Calculated properties

L12 Rh3Th by r²SCAN -> lowest optical phonon frequency at Γ (imaginary shown as negative) 108.2 cm⁻¹
orthorhombic GaInPSb [Pmm2, #25], +1% (001) biaxial strain by LDA -> energy difference ΔE with respect to the unstrained lattice 1.467 meV/atom, ⟨σ∥⟩ (tension positive) 0.891 GPa
TiPtSi2 [Pmmm] by SCAN -> calculated band gap Eg 0.00 eV
monoclinic C2Si3 [Cm, #8], uniaxially strained by -1.2% along [100] by GGA-PBEsol -> atomic volume 11.9 Å3/atom
cubic lanthanum oxide [Ia-3, #206], +0.8% (111) biaxial strain by HSE06@PBE -> calculated band gap Eg 5.13 eV; vs expt.: La2O3 (C-form, Ia-3): optical gap = 5.6 eV (film, onset of strong absorption, UV absorption edge)
SnZrSe4, 2D form, biaxial in-plane strain ε = +1.6% by PBE+SOC -> electronic DOS in a window of about ±0.2 eV centered on the Fermi energy 0.207 states/eV per atom
orthorhombic VZr2HfN4 [Pmm2, #25], spin-unpolarized by GGA-PBEsol -> electronic DOS in a window of about ±0.4 eV centered on the Fermi energy 0.497 states/eV per atom
stannite HgCu2SiTe4 by GGA-PBEsol -> ΔEf -0.06 eV atom⁻¹
rhombohedral SnCdMgGeO6 [R3, #146] by LDA -> electron band mass 0.23 m_e
tetragonal BiPb2PO6 [P4/mmm, #123] by r²SCAN -> density of states at the Fermi energy 0.144 states/eV per atom
hcp Co [P63/mmc], at 10 GPa by GGA-PBEsol -> electronic DOS in a window of about ±0.2 eV centered on the Fermi energy 0.824 states/eV per atom, spin polarization around the Fermi energy -57.47 %, max. atomic spin moment ms 1.607 Bohr magnetons; vs expt.: Co (P63/mmc) at ambient pressure: ordered moment = 1.71 μB (powder, for Co)
parkerite-type Bi2Pd3Se2, -1% (100) biaxial strain by PET-OMat-S (machine-learned potential) -> atomic volume 22.3 Å3/atom
PdNiGe2 [Pmn21], -2.4% biaxial strain in the (010) plane by GGA-PBE -> atomic volume 15.0 Å3/atom
monoclinic Al3Cu3Ni [Cm, #8], uniaxially strained by -1.5% along [010] by PET-OMat-S (machine-learned potential) -> atomic volume 12.7 Å3/atom
orthorhombic SiGe [Pmna, #53], (001)-plane biaxial strain: -3%, cell clamped out of plane by TASK -> calculated band gap Eg 0.68 eV; vs expt.: Si0.5Ge0.5 (alloy, amorphous): optical gap = 1.43 eV (film, hydrogenated a-Si,Ge:H, about 50 at.% Ge, magnetron sputtered, Tauc plot)
trigonal Sn2Si6C5Ge3 [P3m1, #156] by GFN1-xTB (tight binding) -> atomic volume 15.4 Å3/atom